NaInO2 (sodium indate) [R-3m]
functional: PBE
remark: doubtful
harmonic average of the effective mass of holes over crystal directions: 1.592 m_0

InAlPSb [Pmm2]
functional: PET-MAD-S 1.6 (machine-learned potential)
E_f: -0.3 eV/atom

ferroelectric lithium metaniobate [R3c], -2.4% (11-20) biaxial strain
functional: PBE
strain-induced change in total energy: 9.610 meV per atom
direction-averaged in-plane stress σip (positive for tension): -5.949 GPa

ZrTiO4 [P2/c], +1.2% biaxial strain in the (001) plane
functional: PET-OMat-S (machine-learned potential)
strain-induced change in total energy: 2.824 meV per atom
direction-averaged in-plane stress σip (positive for tension): 2.918 GPa

AgGaV2O6 [P4/mmm]
functional: PBE+U
density of states within about 0.2 eV of the Fermi energy: 0.285 states/eV per atom

alpha-trigermanium tetranitride, -2% (10-10) biaxial strain
functional: PBEsol
strain-induced change in total energy: 10.53 meV per atom
direction-averaged in-plane stress σip (positive for tension): -6.827 GPa

La2BiSb3 [Aem2]
functional: PET-MAD-S 1.6 (machine-learned potential)
remark: without LO-TO splitting
ω_max(Γ): 139 1/cm

Sc5In2N7 [C2/m], -2.25% (001) biaxial strain
functional: PET-OMat-S (machine-learned potential)
strain-induced change in total energy: 15.90 meV per atom
direction-averaged in-plane stress σip (positive for tension): -9.712 GPa

AgCrTe2 [R3m], +2% (0001) biaxial strain
functional: PBE
total magnetic moment per atom: 0.8 μB per atom

BaNi2Sb2O8 [R3]
functional: PBEsol
largest local spin magnetic moment μ_spin: 1.466 μB

LaB6 (lanthanum hexaboride) [Pm-3m]
functional: PET-MAD-S 1.6 (machine-learned potential)
V/N: 10 A^3/atom
expt.: volume = 10.26 Å³/atom (diffraction)

MoWS2Se2 [P3m1]
functional: PBE+D3(BJ)
density ρ: 7.497 g/cm³
average distance from each atom to its closest neighbor: 2.448 angstrom
cell parameter a: 3.213 angstrom
c-axis lattice parameter: 12.44 angstrom
average W-site bond length (6 nearest neighbors): 2.471 angstrom